Computed values

rhombohedral ordered In0.5Ga0.5S (R3m) by DFT (LDA) → formation energy per atom -0.64 eV atom⁻¹
GaI3O9 (P63) by r2SCAN+D3(BJ)-ATM → mean atomic volume 14.5 A^3/atom; vs lab value: volume 14.56 Å³/atom (290 K, diffraction)
rhombohedral Al2CS (R3m), (11-20) slab, 6.9 Å slab by rVV10 → valence band maximum below the vacuum level 4.97 eV
monoclinic Al2YN3 (P21/m), (1 0 0) slab, 11.1 Å slab by DFT-r2SCAN → γ_surf 2.89 J m-2
Fe2InSb (P-6m2) by DFT-PBEsol → average DOS within approximately ±0.4 eV of the Fermi level 0.851 states/eV per atom, spin polarization near EF -30.08 %, largest single-site spin moment (m_max) 2.063 Bohr magnetons
tellurium (Te), (10-11) film, approximately 10 Å thick, with S on the outermost Te sites by DFT-PBEsol → mean nearest-neighbor separation 2.220 Å, z_max − z_min of the atomic positions 5.801 Å, separation between a replacement atom and the closest atom in the rest of the thin film 2.512 Å
Fe2CoMn (P4/mmm) by DFT-PBEsol → magnetic moment 1.85 μ_B/atom
cubic ordered Ge2.5Si0.5N4 (F-43m) by DFT-PBEsol → lattice constant a 8.168 Å
β-cristobalite silicon(IV) oxide (I-42d), (1 1 0) slab, 10.6 Å slab by DFT-PBE → CBM depth below vacuum 3.98 eV; vs lab value: SiO2 (amorphous): electron affinity 0.9 eV (298 K)
tetragonal SnCdS2 (P4/mmm), (1 1 0) slab, 5.6 Å slab by PBE+D3(BJ) → γ_surf 0.43 J m-2
hexagonal dipalladium silicide (Pd2Si) (P-62m), (10-10) slab, 5.6 Å slab by DFT-PBE → vacuum work function 4.58 eV; vs lab value: Pd2Si (P-62m): work function 5.1 eV
4H-metallic silver by SCC-DFTB (tight binding) → mean atomic volume 19.3 A^3/atom; vs lab value: volume 18.04 Å³/atom (diffraction)
orthorhombic Mo2HfSi6 (C222), (0 0 1) slab, 19.5 Å slab by rev-vdW-DF2 (remark: doubtful: it includes the strain energy of another functional's geometry) → γ_surf 2.29 J m-2
orthorhombic TiZr2HfO8 (Cmm2) by MACE-MPA-0 (machine-learned potential) → mean atomic volume 12.5 A^3/atom
orthorhombic IrTiO4 (Cmmm), Ir-site Al (Al_Ir), 1 out of 4 by DFT-PBEsol → ΔE_sub -5.75 eV
orthorhombic Ag4KCs3O4 (Imm2) by DFT-PBEsol → alloy formation enthalpy from the I4/mmm parent compounds CsAgO and KAgO 12.79 meV atom⁻¹
Hf2InC MAX phase (P63/mmc), (10-10) surface, 14.4 Å film by vdW-DF-cx → average DOS within approximately ±0.2 eV of the Fermi level 0.506 states/eV per atom
orthorhombic GeSc2Se2Te2 (Imm2), (0 1 0) slab, 11.4 Å slab by DFT-r2SCAN (remark: doubtful: it includes the strain energy of another functional's geometry) → γ_surf 0.24 J m-2
monoclinic Ga6PNAs4 (Cm) by DFT-PBE → mean atomic volume 21.0 A^3/atom
monoclinic ordered Hf0.5Zr0.5S2 (C2/m), sheet, 1L by PBE+D3(BJ) → cleavage energy Ecl 0.40 J m-2
monoclinic SnGeBi4Se8 (Cm), sheet, 1L by revTPSS (remark: doubtful) → vacuum work function 5.61 eV
tetragonal HfCaO2Te (I4mm), (1 0 0) slab, 7.6 Å slab by DFT-PBEsol → calculated minimum direct band gap 1.271 eV
Hf4SeS7 (P3m1) by PBE+D3(BJ) → density 6.388 g cm⁻³, mean nearest-neighbor separation 2.548 Å, lattice constant a 7.240 Å, c lattice constant 5.826 Å, mean separation ⟨d⟩ between sulfur and its 3 closest neighbors 2.541 Å, mean separation ⟨d⟩ between selenium and its 3 closest neighbors 2.665 Å
nickel monogermanide (NiGe), (001) film, thickness t ≈ 12 Å by DFT-PBEsol → average DOS within approximately ±0.2 eV of the Fermi level 0.459 states/eV per atom
MoSeTe (P-6m2), Cr substituting for Mo (next to 6 Se), 1 in 8 by SevenNet-l3i5 (machine-learned potential) (remark: doubtful: it includes the strain energy of another functional's geometry) → ΔE_sub 0.79 eV
monoclinic ordered Si1.5Ge1.5N4 (Pm) by DFT (LDA) → alloy formation enthalpy from the P63/m parent compounds Si3N4 and Ge3N4 13.23 meV atom⁻¹
MnFe6Co (P4/mmm), Pd substituting for Co, 1 in 4 by DFT-r2SCAN → average DOS within approximately ±0.4 eV of the Fermi level 0.698 states/eV per atom, spin polarization near EF -33.58 %, total spin moment per cell 81.41 Bohr magnetons, largest single-site spin moment (m_max) 2.979 Bohr magnetons
Bi2Sb2S3Te3, Bi-site Sn (Sn_Bi) in a sheet, 1 out of 4 by DFT (LDA) (remark: doubtful) → total spin moment per cell 0.396 Bohr magnetons, largest single-site spin moment (m_max) 0.062 Bohr magnetons
orthorhombic GeSi2O6 (C222) by HSE03 → calculated bandgap energy 6.26 eV
ZrO2 (Pca21), (100) surface, 5.3 Å film by DFT-PBEsol (remark: doubtful: it includes the strain energy of another functional's geometry) → γ_surf 1.31 J m-2; vs lab value: ZrO2 (amorphous): mean surface energy 0.7 J/m² (surface enthalpy, derived from experimental data)
monoclinic yttrium orthoniobate (YNbO4) (P2/c) by MACE-MPA-0 (machine-learned potential) → bulk modulus B0 143 GPa
monoclinic aluminium orthophosphate (AlPO4) (P21), (0 0 1) slab, 9.0 Å slab by PBE0@PBE → calculated minimum direct band gap 6.522 eV